Task: estimate the HSE result for the (100) surface of AlBN2 (space group P-4m2) (9.8 Å film).
Answer: ionization energy 6.34 eV

Task: estimate the GGA-PBEsol result for the (101̄1) surface of Hf1 Mg1 O3 (space group R3̄) (d_slab = 4.4 Å).
Answer: ionization energy 5.55 eV

Q: What does DFT-LDA give for the (100) surface of Ag1 Al1 Hg2 Se4 (space group I4̄2m) (d_slab = 15.0 Å)?
A: The ionization energy is 6.08 eV.

Task: estimate the r²SCAN result for the (111) surface of cubic Ca₂Sn (d_slab = 8.6 Å).
Answer: ionization energy 3.07 eV

Task: estimate the r²SCAN result for a slab model of the (110) surface of Au1 Ba2 P1 (roughly 8 angstroms thick, using the ordered phase's crystallographic axes).
Answer: ionization energy 2.95 eV

Task: estimate the HISS+SOC result for the (100) surface of Ag1 Br6 Cs2 Cu1 (space group I4/mmm) (d_slab = 11.1 Å).
Answer: ionization energy 7.09 eV

Q: What does vdW-DF2 give for the (112̄0) surface of trigonal Li₂ZrF₆ (d_slab = 5.0 Å)?
A: The ionization energy is 9.13 eV.

Task: estimate the rev-vdW-DF2 result for the (001) surface of pyrite-type GeN₂ (space group Pa3̄) (d_slab = 7.0 Å).
Answer: ionization energy 5.33 eV

Task: estimate the r²SCAN+rVV10 result for the (100) surface of YAgSe2 (space group P-421m) (9.9 Å film).
Answer: ionization energy 6.24 eV

Q: What does HSE give for a 2D slab of Pt1 Se4?
A: The ionization energy is 5.27 eV.

Experiment gives Cd1 S1 (P63mc) an ionisation energy of 7.21 eV.
Q: What does r²SCAN give for the (101) surface of Cd1 S1 (space group P4₂/mnm) (d_slab = 10.7 Å)?
A: The ionization energy is 6.26 eV.

Task: estimate the GGA-PBEsol result for the (010) surface of Ag1 S1 Sr1 Te2 Y1 (space group Cmcm) (d_slab = 14.3 Å).
Answer: ionization energy 3.34 eV

Q: What does HSE give for the (001) surface of In1 Na5 O4 (space group Pmmn) (d_slab = 10.9 Å)?
A: The ionization energy is 5.20 eV.

Q: What does r²SCAN+rVV10 give for the (010) surface of double perovskite La₂NiTiO₆ (d_slab = 8.3 Å)?
A: The ionization energy is 5.47 eV.

In the lab, P2 Sr1 Zn2 (P-3m1) shows an ionisation energy of 5 eV (powder, photoelectron yield spectroscopy).
Q: What does HSE give for the (100) surface of P2 Sr1 Zn2 (space group I4/mmm) (d_slab = 11.7 Å)?
A: The ionization energy is 3.99 eV.

Task: estimate the HSE result for the (001) surface of Cd1 F6 Hf1 (space group Fm3̄m) (d_slab = 12.6 Å).
Answer: ionization energy 11.13 eV